DFT results

## LiBH4 (space group Cmc21)
GGA-PBEsol results
calculated E_gap: 6.2 eV

## RbAsSe2 (space group P21/c)
r2SCAN+rVV10 results
net spin moment: 0.0 Bohr magnetons per atom

## NaTaO2 (space group R3m)
r²SCAN results
ρ_calc: 8.96 g/cm³
energy relative to competing phases: 45 meV/atom
cohesive energy: 6.09 eV per atom

## CuScAlO4 (space group Cm)
r²SCAN results
ρ_calc: 4.44 g/cm³
energy relative to competing phases: 111 meV/atom
cohesive energy: 5.93 eV per atom
electronic density of states at the Fermi level N(E_F): 0.18 per eV per atom

## HgSnF6 (space group R-3)
r²SCAN results
heat of formation: -2.3 eV per atom

## Pd2SBr2 (space group I41/amd)
r2SCAN+rVV10 results
net spin moment: 0.0 Bohr magnetons per atom

## AgInS2 (space group R-3m)
r²SCAN results
volume: 20 Å3/atom
observed: volume = 19.76 Å³/atom (diffraction)

## Th3P4-type La3Te4
r²SCAN results
ρ_calc: 6.71 g/cm³
energy relative to competing phases: 16 meV/atom
cohesive energy: 4.84 eV per atom
electronic density of states at the Fermi level N(E_F): 0.93 per eV per atom